First-principles data

zinc-blende BP (F-43m), (110) surface, 9.6 Å film by SCAN -> ionization energy 5.85 eV
BiSbSTe2 (R3m), nanosheet, 1-layer by HSE06 hybrid DFT (remark: doubtful) -> ionization energy 5.61 eV
InGaAlSb3 (indium gallium aluminum antimonide) (Imm2), (100)-oriented surface, 4.4 Å thick by DFT (PBEsol) -> ionization energy 4.85 eV
Ga3AlP2As2(010) (Cm), 4.0 Å thick by PBEsol+D3 -> ionization energy 5.47 eV
cerussite (lead carbonate) (Pnma), (010)-oriented surface, 7.7 Å thick by WC -> ionization energy 6.59 eV
zinc blende Sn0.5Ge0.5(110), 11.0-Å-thick slab passivated with hydrogen by DFT (PBE) -> ionization energy 4.49 eV
Sn2GeSe6 (C2/m), nanosheet, 1-layer by r2SCAN meta-GGA -> ionization energy 6.14 eV
silver indium sulfide (AgInS2) (Pna21), (010)-oriented surface, 8.2 Å thick by DFT-LDA -> ionization energy 6.01 eV
YScAlN3 (P3m1), (11-20) surface, 4.8 Å film by DFT (PBEsol) -> ionization energy 3.48 eV
InSb3Se2Te4 (Pm), nanosheet, 2L by PBE+D3(BJ) (remark: doubtful) -> ionization energy 4.51 eV
InGaNAs(11-20) (P3m1), 5.7 Å thick by DFT-LDA -> ionization energy 5.39 eV
r-boron nitride, nanosheet, 1-layer by DFT-LDA -> ionization energy 6.09 eV
ordered In0.5Ga0.5S (P3m1), nanosheet, 2L by HSE06@PBE -> ionization energy 6.71 eV
Ga2AlAs2Sb(100) (I-4m2), 8.4 Å thick by PBE+D3(BJ) -> ionization energy 4.78 eV
matlockite (PbFCl) (P4/nmm), (100)-oriented surface, 6.1 Å thick by HSE06 hybrid DFT -> ionization energy 6.88 eV
gallium phosphide (GaP), (110)-oriented surface, 11.6 Å thick by DFT (PBEsol) -> ionization energy 5.31 eV [measured: ionisation energy = 6.01 eV ((110) face)]